Simulation summary

compound & symmetry & case & experiment & method & result \\
\hline
ordered MoS1.5Se0.5 & #156 & - & - & DFT-r2SCAN & mean electron effective mass 0.66 electron masses \\
zinc-blende CuCl & F-43m & -1% uniaxial strain along [001] & unstrained CuCl (F-43m): band gap = 3.4 eV (direct) & GLLB-SC & calculated band gap 2.58 eV \\
millerite (nickel(II) sulfide) & - & +2% biaxial strain in the (0001) plane & unstrained NiS (hexagonal NiAs-type, low-temperature phase, P63/mmc): band gap = 0.15 eV (single crystal, optical reflectivity) & DFT-PBEsol & calculated band gap 0.00 eV \\
Cs2HgO2 & #139 & - & volume = 27.46 Å³/atom (diffraction) & DFT-PBEsol & volume 26.9 Å³ per atom \\
PtPdSi2 & Pmn21 & -4.5% uniaxial strain along [100], other dimensions held & - & DFT-r2SCAN & mean distance to the nearest neighbour 2.417 Å; shortest distance from Pd to its first shell of neighbours 2.412 Å; longest distance from Pd to its first shell of neighbours 2.886 Å \\
ordered Cd0.5Zn0.5Te & #115 & - & - & DFT-HSE06 & calculated band gap 1.55 eV \\
CsCNS & Pnma & +1.2% shear strain between [010] and [001] & - & PW91 & calculated band gap 4.24 eV \\
Ga2AlAs3 & #44 & +2% biaxial strain in the (001) plane & - & DFT-PBEsol & longest distance from Al to its first shell of neighbours 2.476 Å; strain normal to the (001) plane -1.914 % \\
wurtzite aluminum antimonide & - & - & AlSb (F-43m): volume = 28.86 Å³/atom (diffraction) & PBE+D3(BJ) & volume 29.3 Å³ per atom \\
ordered Sn0.25Ge0.75 & #186 & -3% uniaxial strain along [0001] & - & DFT-r2SCAN & lattice constant a 4.194 Å; lattice constant c 13.29 Å; density 5.523 g/cm³; mean distance to the nearest neighbour 2.483 Å; shortest distance from Ge to its first shell of neighbours 2.412 Å; longest distance from Ge to its first shell of neighbours 2.622 Å \\
Cd2BeS2Se & #156 & - & - & DFT-PBE & formation energy -0.60 eV per atom \\
Mg2CrCo5B2 & #127 & - & - & DFT-PBE & largest spin moment on one atom 1.030 μB \\
WHfSe2Te2 & P-6m2 & - & - & PBE+D3(BJ) & lowest optical phonon at the zone centre (negative if imaginary) 24.02 cm⁻¹ \\
AgAl3 & P4/mmm & -2% biaxial strain in the (001) plane & - & DFT-PBE & lowest optical phonon at the zone centre (negative if imaginary) 69.80 cm⁻¹ \\
Fe2CoNi & #123 & -0.5% biaxial strain in the (100) plane & - & TPSS & net magnetic moment 1.95 μB per atom \\
NbMoPt6 & #187 & - & - & DFT-r2SCAN & density 18.23 g/cm³; mean distance to the nearest neighbour 2.731 Å; lattice constant a 5.546 Å; lattice constant c 4.649 Å; mean distance from the Pt site to its 12 nearest neighbours 2.801 Å \\